Calculated properties

compound & space group & experiment & theory & cell volume per atom [Å3/atom] \\
\hline
1T-TaS2 & P-3m1 & TaS2 (Fmm2): volume = 35.06 Å³/atom (diffraction) & PBE+D3(BJ) & 18.5 \\
CdO$_6$Se$_2$Tl$_2$ & R$\bar{3}$m, No. 166 & - & DFT-r2SCAN & 17.1 \\
A15 Mo3Ge & Pm-3n & - & SCAN & 14.9 \\
LaO$_6$Sc$_2$Y & P4/mmm, No. 123 & - & MACE-MPA-0 (machine-learned potential) & 13.2 \\